First-principles data

CdI2 (Pmma) by HSE06 => calculated smallest direct gap 2.69 eV [experiment: CdI2 (P63mc): smallest direct gap 3.8 eV (at an unstated temperature, by optical reflectivity, on a single crystal)]
post-perovskite CaPtO3 by HSE06 => calculated smallest direct gap 3.21 eV, calculated fundamental gap including spin–orbit effects 3.14 eV
CsLuCdSe3 (Cmcm) by HSE06 => calculated smallest direct gap 3.08 eV
GaGeS (R-3m) by HSE06 => calculated smallest direct gap 0.78 eV